DFT results

[PBEsol] Y2PdGa [P4/mmm, No. 123]: volume per atom = 21.4 A^3/atom
[PET-OMat-S (machine-learned potential)] B3As2Sb [P3m1, No. 156], (10-10) biaxial strain, ε = -1.5%: volume per atom = 15.1 A^3/atom
[r²SCAN] CdZn4O5 [R3m]: mass per unit volume = 5.988 g/cc, mean nearest-neighbour distance = 1.980 angstrom, cell parameter a = 3.274 angstrom, c = 40.68 angstrom, ⟨d⟩ from the O site to its 4 NNs = 2.018 angstrom
[vdW-DF-cx] MoPt2 [Immm, No. 71], (100) biaxial strain, ε = +1.6%: volume per atom = 15.3 A^3/atom [expt.: unstrained MoPt2 (Immm): volume = 14.77 Å³/atom (diffraction)]
[PBEsol] Cs2Li4BiSb [Pmm2, No. 25]: elastic-constant Debye temperature TD = 161.7 K
[r²SCAN] ScAlN2 [R3m], at 16 GPa (remark: doubtful): hole effective mass mh* harmonically averaged over directions = 3.526 m0
[r²SCAN] SrScPO [Pmc21, No. 26]: computed electronic band gap = 1.70 eV
[PBEsol] InGaAl3P5 [R3m, No. 160]: transverse elastic wave velocity in the polycrystal = 3.645 km/s, elastic-constant Debye temperature TD = 435.7 K
[HISS] PtTe [R-3m, No. 166], (0001) biaxial strain, ε = +1.6%: mean density of states in a window of roughly ±0.2 eV centred on EF = 0.370 states/eV per atom, avg. Fermi velocity vF = 9.631 10⁵ m/s
[r²SCAN] Mg3HgS2Se2 [R3m, No. 160]: wavenumber of the lowest-lying optical phonon at the Brillouin zone centre (negative if imaginary) = 27.65 cm⁻¹, mean electronic dielectric constant ε∞ = 4.975, n∞ (orientational average) = 2.230
[PBEsol+D3(BJ)] MgAlGaSnAs4 [I-4]: volume per atom = 24.4 A^3/atom
[WC] BaPdO3 [Pm-3m, No. 221]: mean density of states in a window of roughly ±0.2 eV centred on EF = 1.135 states/eV per atom, relative total energy (P63mc phase taken as zero) = 138.0 meV per atom
[r2SCAN+rVV10] Ti4PtS5Se5 [P3m1, No. 156]: mass per unit volume = 5.025 g/cc, mean nearest-neighbour distance = 2.468 angstrom, cell parameter a = 3.509 angstrom, c = 29.19 angstrom, ⟨d⟩ from the Pt site to its 6 NNs = 2.429 angstrom
[PBEsol] Ta2WRh [Fm-3m]: bulk elastic modulus = 260 GPa
[r2SCAN+D3(BJ)] In5Al2As4Bi3 [R3m, No. 160]: volume per atom = 30.3 A^3/atom
[r²SCAN] In5AlAs3Bi3 [P3m1, No. 156], in the unit cell of In5AlAs3Sb3 (remark: without LO-TO splitting): highest-frequency Γ mode without LO–TO splitting = 359 cm⁻¹
[DD-RSH-CAM] CaTiN2 [I-42d, No. 122], in the unit cell of CaSnN2: computed electronic band gap = 3.72 eV
[r²SCAN] SrPt4Ag [F-43m, No. 216]: mean density of states in a window of roughly ±0.2 eV centred on EF = 0.533 states/eV per atom, directionally averaged bare plasma frequency = 4.382 eV, bulk resistivity × MFP, directional mean = 14.78 10⁻¹⁶ Ω m²
[PBEsol] Zr2MgAl [Cmmm, No. 65]: wavenumber of the lowest-lying optical phonon at the Brillouin zone centre (negative if imaginary) = 90.53 cm⁻¹, electron-phonon coupling strength λ = 0.363, electronic MFP λe (T = 300 K) = 5.368 nm
[rVV10] LiRhF4 [Cmmm] (remark: without LO-TO splitting): highest-frequency Γ mode without LO–TO splitting = 542 cm⁻¹
[r²SCAN] AgAlSiSe4 [I-4], +1% uniaxial strain along [001]: average transverse strain = -0.413 %
[r²SCAN] stannite-type Cu2CdSnS4, [001] axis strained uniaxially by +2.4%: computed electronic band gap = 0.27 eV [expt.: unstrained Cu2CdSnS4 (I-42m): band gap = 1.38 eV]
[LDA] Ba3CoO6 [C2/m, No. 12] (remark: doubtful: it includes the strain energy of another functional's geometry): formation energy per atom = -2.31 eV atom⁻¹
[r²SCAN] LaNiSn2Ge [I4mm, No. 107]: ρλ figure of merit for c-axis transport = 66.01 10⁻¹⁶ Ω m²